r²SCAN predicts that tetragonal V11Rh5 in P-4m2 has a computed band gap Eg of 0.00 eV.
optB86b-vdW predicts that triclinic (H3O)Cl·H2O in P1 has a computed direct band gap of 4.80 eV.
r2SCAN+rVV10 predicts that tetragonal CuAu2TaTe4 in P-42m has a bulk modulus K of 35 GPa.
r²SCAN predicts that orthorhombic Cs2CeO3 in Cmc21 has a heat of formation of -2.52 eV atom⁻¹.
r²SCAN predicts that orthorhombic Re2P in Pnma has a total magnetic moment per atom of 0.00 μB/atom.
r²SCAN predicts that trigonal Ni2ZnAl in P-3m1 has a bulk modulus K of 173 GPa.
r²SCAN predicts that trigonal Li2CrHO2 in P-3m1 has a maximum on-site magnetic moment of 2.37 Bohr magnetons, a saturation magnetisation μ_0M_s of 0.00 T and a magnetic energy difference ΔE = E_other − EFM (lowest-energy other order) of -70.5 meV per magnetic atom.
r2SCAN+U predicts that cubic BeCo2O4 in Fd-3m has a bulk modulus K of 246 GPa.
r²SCAN predicts that Mn4GeAs in P4mm has an average volume per atom of 15.6 A^3/atom.
r²SCAN predicts that B2 HfCo has a maximum on-site magnetic moment of 1.44 Bohr magnetons and a magnitude of the spin polarization at the Fermi level of 63 %.
r2SCAN+rVV10 predicts that orthorhombic Sr2SnS4 in Ama2 has a bulk modulus K of 38 GPa.
r2SCAN+U gives cubic Cs2TlVF6 in Fm-3m an average volume per atom of 19.7 A^3/atom. Experiment gives it a volume of 19.68 Å³/atom (diffraction).
HSE06 gives Cs2CrSnCl6 in I4/mmm a computed direct band gap of 2.07 eV and a mass density of 3.49 g/cm³.
r2SCAN+rVV10 predicts that monoclinic NaLiGeS3 in Cc has a mass density of 2.47 g/cm³ and a cohesion energy of 3.67 eV atom⁻¹.
r2SCAN+U gives tetragonal Ac2NiO4 in I4/mmm a maximum on-site magnetic moment of 1.61 Bohr magnetons, a saturation magnetisation μ_0M_s of 0.00 T and a magnetic energy difference ΔE = E_other − EFM (lowest-energy other order) of -124 meV per magnetic atom.
r²SCAN gives hexagonal Zr3B2 in P63/mmc an average volume per atom of 15.8 A^3/atom.
r2SCAN+U predicts that monoclinic Ti6O11 in Pm has a computed band gap Eg of 0.00 eV.
r2SCAN+rVV10 predicts that AgTaCl7 in C2/m has an average volume per atom of 27.1 A^3/atom.
r²SCAN predicts that Hf5TaOs3Cu in P4/nmm has an average volume per atom of 17.5 A^3/atom.
HSE06 gives cubic barium orthotellurate in Fm-3m a computed band gap Eg of 5.35 eV.
r2SCAN+rVV10 gives monoclinic Tl3InBr6 in P21/c a total magnetic moment per atom of 0.00 μB/atom.
r2SCAN+rVV10 gives cubic PtCd3Zn in P213 a heat of formation of -0.28 eV atom⁻¹.
GGA-PBE gives monoclinic WSb2O6 in P21/c a mass density of 6.87 g/cm³, an energy relative to the most stable decomposition products of 106 meV atom⁻¹, a cohesion energy of 5.20 eV atom⁻¹ and a total density of states (TDOS) at EF of 0.04 per eV per atom. Measurements on WSb2O6 (tungstibite, P21212) find a density of 6.9 g/cm³ (single crystal).
HSE06 gives orthorhombic RbNa2AuS2 in Pnnm a total magnetic moment per atom of 0.00 μB/atom.